trigonal Mo₂FeKO₈ [#164] was studied in PET-OMat-S (machine-learned potential), where its volume equals 16.9 Å³ per atom.
Within SevenNet-l3i5 (machine-learned potential), Ta4Cr [I4/m] is found to have a volume of 17.1 Å³ per atom.
Within r2SCAN, tetragonal Pt₅LuP [#123] is found to have a volume of 16.1 Å³ per atom.
Within PBEsol, rhombohedral NiRhV₃Ta₃ [#146] is found to have a volume of 14.6 Å³ per atom.
monoclinic AlRbSe₂ [#15] was studied in r2SCAN, where its volume equals 32.0 Å³ per atom.
Within HSE06, tetragonal Sn₂Ru [#140] is found to have a volume of 19.3 Å³ per atom. Experiment gives it a volume of 19.37 Å³/atom (diffraction).
tetragonal Mg₂Ba₃ [#123] was studied in PET-OMAD-S (machine-learned potential), where its volume equals 43.1 Å³ per atom.
Within r2SCAN, tetragonal AlRu₂Ta₃ [#123] is found to have a volume of 16.2 Å³ per atom.
tetragonal La₂Mg [#123] was studied in r2SCAN, where its volume equals 33.6 Å³ per atom.
Within Stillinger-Weber (force field), trigonal ordered Cd₀.₅Hg₀.₅S₀.₅Se₀.₅ [#156] is found to have a volume of 26.4 Å³ per atom.
Within r2SCAN, cubic MnWVTi [#216] is found to have a volume of 13.7 Å³ per atom.
Within PET-OMAD-S (machine-learned potential), monoclinic Cu₅Ru [#12] is found to have a volume of 11.8 Å³ per atom.
tetragonal Cu₂Ni₂MoNb₃ [#99] was studied in SevenNet-l3i5 (machine-learned potential) (remark: doubtful: it relaxed to a cell whose proportions differ from the given one's by over 8%), where its volume equals 14.5 Å³ per atom.
Within PBEsol, cubic AlCu₂Ti [#225] is found to have a volume of 13.2 Å³ per atom. In the lab, it shows a volume of 13.66 Å³/atom (diffraction).
Within HSE06, half-Heusler MgLiAs is found to have a volume of 19.5 Å³ per atom.
Within r2SCAN, cubic IrNbTaTi [#216] is found to have a volume of 16.1 Å³ per atom.